Computed values

| formula | symmetry | case | lab value | method | result |
|---|---|---|---|---|---|
| ZnSiCl6 | R-3 | in the CdSiCl6 lattice | - | GW (G₀W₀@r2SCAN) | calculated smallest direct gap 4.292 eV |
| Ni5GaAs | P4/mmm | - | - | HSE06 | density of states within about 0.2 eV of the Fermi level 0.104 states/eV per atom |
| ZrNb2N | P4/nmm | - | - | HSE06 | density of states within about 0.2 eV of the Fermi level 0.589 states/eV per atom |
| RbIn2GaI4 | P2/m | - | - | PET-OMat-S (machine-learned potential) | shear modulus (Hill average) 5.77 GPa; Young's modulus (Hill average) 15.04 GPa; Poisson's ratio (Hill average) 0.303; longitudinal speed of sound in a polycrystal 2.210 km/s; transverse speed of sound in a polycrystal 1.174 km/s; elastic Debye temperature 110.4 K |
| ZrSnSe2S2 | P-4 | - | - | PBEsol | calculated smallest direct gap 1.069 eV |
| MnPd3Zn4 | P4/mmm | +2% biaxial strain parallel to (001) | - | r2SCAN | magnetic moment 0.42 μB/atom |
| Sr2WO4 | I4/mmm | +3% biaxial strain parallel to (100) | - | MACE-MPA-0 (machine-learned potential) | volume 15.3 Å³/atom |
| CaPd2GeSi | P4/nmm | - | - | r2SCAN | density 6.474 g/cm³; mean distance to the nearest neighbour 2.589 Å; lattice constant a 4.285 Å; lattice constant c 9.883 Å; mean distance from the Pd site to its first shell of neighbours 2.486 Å |
| Mg3ZnS3Te | Pm | - | - | PBE0 | calculated smallest direct gap 3.561 eV; median energy of the optical transitions 7.660 eV |
| SrPd2AsP3 | Imm2 | +1.6% biaxial strain parallel to (010) | - | PBEsol | volume 20.2 Å³/atom |
| infinite-layer SrCuO2 | P4/mmm | at 4 GPa | SrCuO2 (Cmcm) at ambient pressure: band gap = 1.42 eV (single crystal, 300 K, polarized absorption) | HSE12s+SOC | calculated band gap 0.00 eV |
| C14H16N2Te6 | P-1 | P = 4 GPa | - | LAK | calculated band gap 0.30 eV |
| MnPt2Pd8 | C2/m | ferromagnetic | - | N12 | density of states within about 0.4 eV of the Fermi level 1.376 states/eV per atom; spin polarisation near the Fermi level 9.52 %; largest spin moment on one atom 3.742 μB |
| PdCu | R-3m | P = 9 GPa | - | PBEsol | reflectance at 589 nm 67.04 %; refractive index at 589 nm 2.119; extinction coefficient at 589 nm 3.998; refractive index at 193 nm 1.189; extinction coefficient at 193 nm 1.673 |
| Mo3VS8 | P-6m2 | +1.5% biaxial strain parallel to (0001) | - | HSE06+D3(BJ) | largest spin moment on one atom 1.143 μB |
| LuAlH4F2 | I4/mmm | - | - | HSE12s | calculated smallest direct gap 4.926 eV |